Calculated properties

According to GGA-PBEsol, As₂Ba₂Ca₂O (I4/mmm, No. 139) has a bulk modulus B_0 of 50 GPa.
At the GGA-PBEsol level, CoCu₃NiTa (R3m, No. 160) shows a bulk modulus B_0 of 216 GPa.
At the GGA-PBEsol level, MoNiAl (P-6m2) shows a bulk modulus B_0 of 196 GPa.
Experimentally, MoP (P-6m2) has a bulk modulus of 213 GPa (WC-type hexagonal, powder, 300 K, high-pressure synchrotron XRD). According to r²SCAN, MoP (P-6m2) has a bulk modulus B_0 of 230 GPa.
According to r²SCAN, In₂N₅Sc₃ (I4/mmm, No. 139) has a bulk modulus B_0 of 200 GPa.
According to PET-OMat-S (machine-learned potential), Cu₂STe₂Ti (C2/m, No. 12) has a bulk modulus B_0 of 42 GPa.
At the GGA-PBEsol level, Al₂Ga₄N₃P₃ (P3m1, No. 156) shows a bulk modulus B_0 of 117 GPa.
According to GGA-PBEsol, Br₆FeInV (P312, No. 149) (remark: not the ground state) has a bulk modulus B_0 of 17 GPa.
At the PET-MAD-S 1.6 (machine-learned potential) level, Al₈Au₃Pt (Pm-3m, No. 221) shows a bulk modulus B_0 of 105 GPa.
According to GGA-PBEsol, Hf2Ru3Ni (R-3m) has a bulk modulus B_0 of 235 GPa.
At the GGA-PBEsol level, TiVW₆ (P4/mmm, No. 123) shows a bulk modulus B_0 of 280 GPa.
According to HSE, Ti3Rh (Fm-3m) (remark: not the ground state) has a bulk modulus B_0 of 156 GPa.
According to SevenNet-0 (machine-learned potential), Fe₂Mn₂Ni (I4mm, No. 107) has a bulk modulus B_0 of 291 GPa.
According to GGA-PBEsol, Al2PAs (R3m) has a bulk modulus B_0 of 79 GPa.
At the PET-OMat-S (machine-learned potential) level, AsBe₂Ge₂P₃ (C2, No. 5) shows a bulk modulus B_0 of 78 GPa.
According to GGA-PBEsol, stannite Cu2HgSiTe4 (I-42m) has a bulk modulus B_0 of 56 GPa.
According to HSE, TaZrMo2P4 (Pmm2) has a bulk modulus B_0 of 205 GPa.
At the LDA level, KLi2LaP2 (P-3m1) shows a bulk modulus B_0 of 39 GPa.
According to PET-OMat-S (machine-learned potential), CuPS₂Tl₂ (I-4m2, No. 119) has a bulk modulus B_0 of 53 GPa.
At the SevenNet-l3i5 (machine-learned potential) level, GeMoSi (C2/m, No. 12) shows a bulk modulus B_0 of 193 GPa.
According to GGA-PBEsol, Cl₆NaRh (R-3, No. 148) has a bulk modulus B_0 of 22 GPa.
At the PET-MAD-S 1.6 (machine-learned potential) level, AlBInP₃ (Cm, No. 8) shows a bulk modulus B_0 of 92 GPa.
According to PET-MAD-S 1.6 (machine-learned potential), Li₄SSe (P4/mmm, No. 123) has a bulk modulus B_0 of 37 GPa.
At the r²SCAN level, BeCdSe₂ (Cm, No. 8) shows a bulk modulus B_0 of 63 GPa.